Simulation summary

When a (1 1 0) slab of Sc2GaTe in Cmcm (8.0-Å-thick slab) is calculated with GGA-PBEsol, the surface energy per unit area is 1.37 J/m2. When a (10-10) slab of Sc2Fe3Si in P6_3/mmc (4.2-Å-thick slab) is calculated with HSE (remark: doubtful: the result may have an error that comes from the set-up or the analysis), the largest on-site spin moment is 2.703 μ_B. When a Cd substitutional on Ga (Cd_Ga) in Rh7Ga in Fm-3m (sublattice concentration 1/4) is calculated with HSE, the ΔE_sub is 1.92 eV. We ran LDA on antiperovskite Ca3TlN and found that its N(E) within ~0.4 eV of EF is 0.702 states/eV per atom. Experimentally, NiSi2 (Fm-3m) has a volume of 13.17 Å³/atom (diffraction). When CaF2-type NiSi2 is calculated with r²SCAN, the cell volume per atom is 13.0 Å^3/atom. We ran GGA-PBEsol on RuRh3 in I4/mmm and found that its bulk modulus B is 310 GPa. We ran GGA-PBEsol on La substituting for Sr (next to 4 P and 3 Pt) in Sr4Pt3P in Pmm2 (1 in 16) and found that its ΔE_sub is -0.48 eV. When In3CuAl3Ge2 in P-62m is calculated with r2SCAN+SOC, the formation energy from the elements is 0.08 eV atom⁻¹. We ran BLYP on a Cd substitutional on Mg (Cd_Mg) (next to 4 In and 8 Mg) in Mg6InAl in P4/mmm (sublattice concentration 1/24) and found that its N(E) within ~0.4 eV of EF is 0.409 states/eV per atom. We ran GGA-PBEsol on CaZnSiGeN4 in I-4 and found that its bulk modulus B is 152 GPa. We ran TASK on a Ba substitutional on K (Ba_K) in KBrF4 in I4/mcm (sublattice concentration 1/4) and found that its calculated largest spacing between adjacent energy levels near the Fermi level is 2.025 eV and its calculated gap between the highest occupied and lowest unoccupied levels is 0.000 eV. When a (1 1 0) slab of Y4AuAl3 in P4/mmm (12.6-Å-thick slab) is calculated with rev-vdW-DF2 (remark: doubtful: it includes the strain energy of another functional's geometry), the surface energy per unit area is 1.23 J/m2. We ran r²SCAN on a Sn substitutional on Ti (Sn_Ti) (site 1 of 2) in La2Ti2SiO9 in C2/m (sublattice concentration 1/4) and found that its cell parameter a is 17.05 Å, its lattice parameter b is 5.839 Å, its lattice parameter c is 7.676 Å, its average distance from the dopant site to its 6 nearest neighbors is 2.036 Å and its relative change in volume per atom is 1.866 %. When a neutral O interstitial in PdNb2S2Se4 in C2/m (27-atom cell, from the pure elements) is calculated with SevenNet-l3i5 (machine-learned potential) (remark: doubtful: it includes the strain energy of another functional's geometry), the formation enthalpy is -0.14 eV. When a F substitutional on Cl (F_Cl) (1-fold site) in Rb2PdHg2Cl8 in C2/m (sublattice concentration 1/16) is calculated with GGA-PBEsol, the ΔE_sub is -1.02 eV. We ran GGA-PBEsol on Fe3Co3Ni in R3m and found that its cell volume per atom is 10.7 Å^3/atom.